First-principles data

When LiKO (#139) is calculated with DFT-LDA, the electron effective mass is 0.48 m_e. When TiSiC₂ (#186) is calculated with r2SCAN meta-GGA, the hole mass (harmonic mean over directions) is 0.690 m_e. When Mn (Fm-3m) (at 8 GPa) is calculated with DFT (PBE) (remark: doubtful), the volume is 10.5 Å³/atom. Experimentally, Mn (I-43m) at ambient pressure has a volume of 12.21 Å³/atom (298 K, diffraction). When VNb₂WO₈ (#6) (-3% uniaxial strain along [100]) is calculated with DFT (PBEsol) (remark: doubtful), the density of states within about 0.4 eV of the Fermi level is 0.480 states/eV per atom. When fluorite-type Ga₂Au is calculated with WC, the volume is 18.9 Å³/atom. When it is measured, the volume is 18.57 Å³/atom (diffraction). When CoMnSi₂O₆ (#15) is calculated with r2SCAN meta-GGA, the largest spin moment on one atom is 4.570 μB. When Sn5MgO6 (P4mm) (+0.75% biaxial strain in the (001) plane) is calculated with PET-OMAD-S+D3(BJ) (machine-learned potential), the energy relative to the unstrained cell is 1.033 meV/atom and the mean in-plane stress, positive in tension is 1.369 GPa. We ran PBE+U on SnCo₂KF₉ (#15) and found that its largest spin moment on one atom is 3.230 μB.